Simulation summary

## AlCu2Pt [R-3m]
EAM (force field) results
atomic volume: 13 Å³/atom

## AlGaLu2O6 [Cm]
PBE results
formation energy per atom: -2.8 eV atom⁻¹

## In2Ga3AlN6 [P3m1]
PBEsol results
bulk modulus: 167 GPa

## Li2NiHfS4 [P2/m]
PET-OMat-S (machine-learned potential) results
bulk modulus: 51 GPa

## KLaO6TiZr [P2/m]
MACE-MPA-0 (machine-learned potential) results
remark: without LO-TO splitting
highest optical phonon frequency at Γ: 759 cm^-1

## barium iron tantalate [P4/mmm], 6 GPa
PBEsol results
atomic volume: 13 Å³/atom

## Sn3ZnO4 [Amm2]
PBE+D3(BJ) results
effective mass of electrons: 0.38 mₑ

## aluminium monoselenide [C2/m]
HSE06@PBE results
calculated bandgap energy: 1.9 eV

## Hf4Co7Ge6 [Im-3m], +1.5% biaxial strain in the (110) plane
PBE results
atomic volume: 14 Å³/atom

## CeGa6Pd [P4/mmm]
r2SCAN results
remark: doubtful: the average over energy may be far from the value at the Fermi level itself, and can even change the other way
average DOS within approximately ±0.2 eV of the Fermi level: 0.689 states/eV per atom

## Ta2WCo9 [R3m], -0.75% uniaxial strain along [0001]
vdW-DF-cx results
average DOS within approximately ±0.4 eV of the Fermi level: 0.982 states/eV per atom
strain energy: 0.956 meV atom⁻¹
applied uniaxial stress (σ > 0 for tension): -3.590 GPa

## GeSi4 [Imma]
GFN1-xTB (tight binding) results
atomic volume: 22 Å³/atom

## scandium orthotantalate [P-4m2]
LDA results
harmonic mean of the directional hole effective masses: 1.157 mₑ

## BClN2Sr2 [R-3m]
PBEsol results
formation energy per atom: -1.5 eV atom⁻¹

## Fe6Ge3LiSi [R3m], -2.4% strain applied along the [0001] axis
PBE results
atomic volume: 12 Å³/atom

## As4Mg3Zn3 [P-42m]
PET-OMat-S (machine-learned potential) results
softest optical mode frequency at q = 0 (negative if unstable): -64.41 cm^-1

## Cd2SSe [R-3m]
PBEsol results
softest optical mode frequency at q = 0 (negative if unstable): -39.00 cm^-1

## willemite-II trisilicon tetranitride, +2.4% isotropic strain within the (111) plane
PBEsol results
strain energy: 19.99 meV atom⁻¹
average in-plane stress (σxx + σyy)/2 (tensile > 0): 13.63 GPa

## Co2Mn3Ni7 [P2/m], +1.6% isotropic strain within the (001) plane
MACE-MPA-0 (machine-learned potential) results
atomic volume: 12 Å³/atom

## Co3FeMnPd3 [R-3m]
PBE results
calculated bandgap energy: 0.0 eV

## zinc-blende GeSi [F-43m], -2.25% (001) biaxial strain, out-of-plane dimension fixed
WC results
strain energy: 13.58 meV atom⁻¹
average in-plane stress (σxx + σyy)/2 (tensile > 0): -4.783 GPa

## CdGa2O6Pb [P-3m1]
PBE+D3(BJ) results
atomic volume: 13 Å³/atom

## Se5V2 [I4/mmm]
PBEsol results
atomic volume: 33 Å³/atom

## gallium monosulfide, two-dimensional crystal, uniaxially strained by +1.6% along a shortest lattice vector, transverse dimensions unchanged
PW91 results
calculated Eg^dir: 2.089 eV

## PbSb [P4/mmm]
r2SCAN+rVV10 results
remark: doubtful
mean magnitude of the group velocity on the Fermi surface: 11.49 10⁵ m/s

## Ga2BAs3 [P3m1], +3.6% biaxial strain in the (10-10) plane
PBE results
cell parameter along the c axis: 9.907 Å
crystal density: 4.788 g cm⁻³
average nearest-neighbour interatomic distance: 2.307 Å
shortest As nearest-neighbour distance: 2.121 Å
d_max from As to its first coordination shell: 2.574 Å
out-of-plane strain ε⊥ for the (10-10) orientation: -1.921 %

## S2Se2TaW, two-dimensional crystal
PBEsol results
average DOS within approximately ±0.2 eV of the Fermi level: 0.488 states/eV per atom

## boron nitride [F-43m], 1.5 GPa
r2SCAN results
direction-averaged optical dielectric constant: 4.450
static refractive index n(0) averaged over directions: 2.110
extraordinary minus ordinary refractive index: 0.000
measured: BN (F-43m) at ambient pressure: electronic permittivity = 4.5; BN (cubic, F-43m) at ambient pressure: refractive index = 2.097 (at 712.5 nm, 300 K); BN (hexagonal layered (hBN), P63/mmc) at ambient pressure: size of the birefringence = 0.9 (single crystal, at 250 nm, optically negative, imaging spectroscopic ellipsometry)

## ferroelectric lithium metatantalate [R3c], -3% isotropic strain within the (0001) plane
PBEsol results
calculated Eg^dir: 3.777 eV
measured: unstrained LiTaO3 (R3c): smallest direct gap = 4.9 eV (298 K)

## Ga3InS4 [P3m1], -3% strain applied along the [1-100] axis
LDA results
calculated bandgap energy: 1.1 eV

## HfMo3N4 [P2/m]
PBE results
average DOS within approximately ±0.2 eV of the Fermi level: 0.449 states/eV per atom

## HgTe2Zn [P3m1]
PBE results
atomic volume: 33 Å³/atom